DFT results

Crystal	Symmetry	System	measured	Functional	Remark	Result
Mo3Pt2Cu3	R32	-	-	MACE-MPA-0 (machine-learned potential)	-	lowest Γ-point phonon frequency excluding acoustic modes (imaginary reported as negative) 69.22 cm^-1
MgZn3Se4	P-43m	on the lattice of MgZn3Po4	-	HSE06	-	electron effective mass m* 0.11 mₑ
CoFeBi2O8	Cmmm	at 1.5 GPa	-	PBEsol	-	magnetization M 0.31 Bohr magnetons per atom
Co4CuPt3	Cm	-	-	MS-B86bl	-	calculated VBM–CBM gap 0.00 eV
Ba2TiO3H	Immm	-	-	SevenNet-l3i5 (machine-learned potential)	-	volume per atom 15.9 Å³/atom
ThTeF2	Pmmn	-	-	SevenNet-l3i5 (machine-learned potential)	doubtful: it relaxed to a cell whose proportions differ from the given one's by over 8%	enthalpy of formation -3.01 eV/atom
Pt2Si3	P-3m1	-	-	PBEsol	-	DOS within ~0.2 eV of E_F 0.432 states/eV per atom
Cu3In2Sn	Amm2	-	-	r2SCAN	-	volume per atom 18.3 Å³/atom
Sr2UCu2S5	C2/m	-	-	BEEF-vdW	-	maximum site-projected spin moment 2.051 μ_B
Sr2Cu2Al	R-3m	under biaxial strain of +1.2% in the (0001) plane	-	LDA	-	DOS within ~0.2 eV of E_F 0.676 states/eV per atom
PdSn3	Cmce	under biaxial strain of -0.5% in the (001) plane	-	SevenNet-0 (machine-learned potential)	-	E_strained − E_unstrained 0.170 meV per atom; avg. in-plane stress (+ = tension) -0.233 GPa
C2H6Hg	P21/c	shear strain of +1.12% between the [001] and [010] directions	-	HSE06+D3	-	electron effective mass m* 0.96 mₑ
Tl2MnSnTe4	I-42m	+1% biaxial strain in the (001) plane	-	r2SCAN	-	maximum site-projected spin moment 4.372 μ_B; E_strained − E_unstrained 0.769 meV per atom; avg. in-plane stress (+ = tension) 0.413 GPa
Rb2LaReN4	I-4	-	-	HSE06	doubtful	hole effective mass m_h* harmonically averaged over directions 2.327 mₑ
SC16 gallium arsenide	-	under biaxial strain of +1.6% in the (001) plane	unstrained GaAs (F-43m): volume 22.59 Å³/atom (diffraction)	HSE06	-	volume per atom 21.6 Å³/atom
IrGa4Al	I4/mcm	-2.4% biaxial strain in the (001) plane	-	LDA	doubtful: the result may owe much to the strain of another method's geometry	DOS within ~0.4 eV of E_F 0.376 states/eV per atom
Ni2Mo3O8	P63mc	biaxially strained by +2% in the (0001) plane, cell otherwise fixed	-	r2SCAN	doubtful: this method may have relaxed the cell to another structure than the given one	⟨d_NN⟩ 1.980 Å; smallest first-neighbour distance of oxygen 1.882 Å; longest O bond length in the first coordination shell 2.202 Å
Cd2Zn3S4Te	R3m	-	-	PET-OMAD-S (machine-learned potential)	-	single-crystal elastic constant C44 15.35 GPa; Poisson's ratio (Voigt–Reuss–Hill average) 0.350; longitudinal sound speed in the polycrystalline material 4.213 km s⁻¹; polycrystalline transverse sound velocity 2.026 km s⁻¹; θ_D from elastic constants 238.9 K
NbVBr6	Fm-3m	-	-	SCAN	-	DOS within ~0.2 eV of E_F 0.552 states/eV per atom; spin polarisation of the electronic states near the Fermi level -99.83 %; maximum site-projected spin moment 2.581 μ_B
VPt3	P63/mmc	nonmagnetic calculation	-	LDA	-	calculated VBM–CBM gap 0.00 eV
RuGe3O8	Immm	-	-	r2SCAN	doubtful	electron effective mass m* 2.28 mₑ
HfTi7N8O4	Imm2	lattice fixed to that of HfZr7N8O4	-	SCAN	-	calculated VBM–CBM gap 1.22 eV
ordered Mg1.5Zn0.5Pd	Cmmm	lattice fixed to that of Mg3Au2Zn	-	r2SCAN	-	⟨d_NN⟩ 2.790 Å; ⟨d_NN⟩ (Pd site, 14-fold coordination) 3.013 Å
Mg2CdBr6	C2/m	-	-	rev-vdW-DF2	-	calculated minimum direct band gap 3.252 eV
C5H6N2O4	P-1	at 6 GPa	-	HSE06+D3	-	longest C bond length in the first coordination shell 1.301 Å; volume change -19.23 %
Ca2CrO4	I4/mmm	-	-	TASK	-	DOS within ~0.2 eV of E_F 0.346 states/eV per atom; spin polarisation of the electronic states near the Fermi level 100 %; maximum site-projected spin moment 2.121 μ_B
VCrO2	R-3m	-	-	SOGGA	not the ground state	magnetization M 0.74 Bohr magnetons per atom
kyanite (Al2SiO5)	P-1	-1.5% uniaxial strain along [010]	unstrained Al2SiO5 (kyanite, P-1): band gap 9.4 eV (300 K, normal-incidence specular reflectance)	PBEsol	-	calculated VBM–CBM gap 5.58 eV
TiMnCo4Pb2	P4/nmm	lattice fixed to that of TiMnCo4Sn2	-	r2SCAN	-	DOS within ~0.4 eV of E_F 0.363 states/eV per atom; spin polarisation of the electronic states near the Fermi level 35.25 %; maximum site-projected spin moment 3.524 μ_B
Ti6W5Ru	Immm	-	-	SevenNet-l3i5 (machine-learned potential)	-	enthalpy of formation -0.23 eV/atom
MnRh2WO8	Cmmm	under biaxial strain of -1.2% in the (100) plane	-	HSE06	-	maximum site-projected spin moment 3.033 μ_B
Fe2PtNi3	R-3m	-	-	MACE-MPA-0 (machine-learned potential)	-	bulk modulus 195 GPa